Simulation summary

* orthorhombic CaCl₂(001) in #58, 6.2 Å thick film: MACE-MPA-0 (machine-learned potential) (remark: doubtful) surface energy 0.44 J/m2
* SnCuO2 in P4mm, sheet, 2 layers: LDA cleavage energy 0.48 J/m2
* WC-type NbN(11-20) in #187, 5.9 Å thick film: r2SCAN density of states within about 0.2 eV of the Fermi level 0.609 states/eV per atom
* KO3Cl phase II in R3m, (11-20) surface, 14.3 Å film: HSE06@PBE theoretical smallest direct gap 6.931 eV; vs measured: bulk KO3Cl (P21/m): band gap = 8.0 eV (reflection and photoemission yield spectra)
* SnSb₂Te₄ in #166, ultrathin sheet, number of layers: 1: rev-vdW-DF2 electron affinity 4.45 eV
* SnReS₄, ultrathin sheet: PBE lattice constant a 3.316 Å, lattice constant b 6.276 Å, mean distance to the nearest neighbour 2.435 Å, height between the outermost atoms 3.151 Å, mean distance from Re to its 6 nearest neighbours 2.403 Å
* hcp Fe(0001) in #194, 9.6 Å thick film: PBEsol (remark: doubtful) density of states within about 0.2 eV of the Fermi level 1.651 states/eV per atom
* Cr3MnGaAl in P4mm, (110) surface, 4.1 Å film: PBEsol work function 4.92 eV
* BeGeAs2 in P3m1, (11-20) surface, 7.6 Å film: PBE (remark: doubtful: it includes the strain energy of another functional's geometry) surface energy 0.61 J/m2
* GeO₂(100) in #96, 7.5 Å thick film: PBEsol surface energy 0.41 J/m2
* YScAl₂N₄ in #47: PBEsol hole mass (harmonic mean over directions) 0.302 m_e
* vacancy-ordered double perovskite Rb₂TiCl₆(111), 11.8 Å thick film: PET-OMAD-S (machine-learned potential) surface energy 0.06 J/m2
* ordered MoSeTe₀.₂₅S₀.₇₅ in #8, neutral Se-on-S antisite defect (SeS) (site 3 of 3), vs. pure elements, 24 atoms/cell: PBE+D3(BJ) defect formation energy 0.53 eV
* AlSb(110), 4.4 Å thick film: TPSS ionization energy 5.17 eV; vs measured: ionisation energy = 5.22 eV (single crystal, (110) face, 2e+17 carriers per cm³, 300 K, p-type, photoemission threshold)
* InGa6As2Sb5 in R3m: PET-MAD-S 1.6 (machine-learned potential) shear modulus (Hill average) 29.55 GPa, Young's modulus (Hill average) 74.32 GPa, elastic constant C11 94.24 GPa, elastic constant C12 30.37 GPa, elastic constant C13 25.79 GPa, elastic constant C33 107.4 GPa
* Y₃GaO₆ in #146: PBE density 5.351 g/cm³, mean distance to the nearest neighbour 2.114 Å, lattice constant a 5.625 Å, lattice constant c 14.69 Å, mean distance from Y to its 6 nearest neighbours 2.296 Å, mean distance from Ga to its 6 nearest neighbours 2.075 Å
* Zn₂SiO₄ phase II, Sn-on-Si substitution (SnSi), sublattice concentration 1/4: HSE06@PBE theoretical widest gap near the Fermi level 3.973 eV, theoretical gap between filled and empty levels 3.973 eV; vs measured: undoped Zn2SiO4 (willemite, R-3): band gap = 5.4 eV
* TaC, (001) surface slab, thickness of about 9 Å, with substitution of the outermost Ta by Zr: PBEsol density of states within about 0.2 eV of the Fermi level 0.245 states/eV per atom
* GaP, neutral P vacancy defect (VP), 32 atoms per supercell: LAK (remark: doubtful) net spin moment of the cell 0.002 μB, largest spin moment on one atom 0.000 μB
* In₃NPAs(11-20) in #156, 6.0 Å thick film: r2SCAN+rVV10 electron affinity 4.48 eV
* MoSiC2 in P3m1: PBEsol lattice constant a 3.096 Å, lattice constant c 10.98 Å
* ZrN in P63/mmc, (10-10) surface, 10.9 Å film: PBE density of states within about 0.2 eV of the Fermi level 0.400 states/eV per atom
* hcp Sc in P63/mmc, (10-10) surface, 8.6 Å film: PBEsol work function 3.55 eV; vs measured: Sc (hcp, P63/mmc): work function = 3.5 eV
* Ga₂CO in #156, neutral native Ga interstitial (Gaᵢ), 36 atoms per supercell: MS2 density of states within about 0.4 eV of the Fermi level 0.057 states/eV per atom
* Cu2InGaO4 in P-3m1, Pb substituting for Ga, 1 in 4: PBE (remark: doubtful) net spin moment of the cell 0.124 μB, largest spin moment on one atom 0.023 μB
* PtTe(11-20) in #166, 7.9 Å thick film: MACE-MPA-0 (machine-learned potential) surface energy 0.77 J/m2
* ordered ZnS₀.₅Se₀.₅ in #156, neutral Zn vacancy defect (VZn) (site 4 of 6), vs. pure elements, 48 atoms/cell: PBEsol (remark: doubtful) defect formation energy 3.52 eV
* CsCl-type CsAu(110), 9.3 Å thick film: HSE06@PBE theoretical smallest direct gap 1.923 eV
* Lu2PBi in R-3m: PBEsol volume 24.1 Å³/atom
* NiCdSn₂, (10-10) surface slab, film thickness ~7 Å, plane indexed on the ordered lattice, Ga replacing the outermost Sn atoms: PBEsol work function 4.13 eV
* Mn₃NiF₈ in #10, neutral Ni-on-Mn antisite defect (NiMn) (site 2 of 2), 24 atoms per supercell: PBEsol largest spin moment on one atom 4.418 μB
* Ge₃C(11-20) in #187, 7.3 Å thick film: PBE surface energy -0.06 J/m2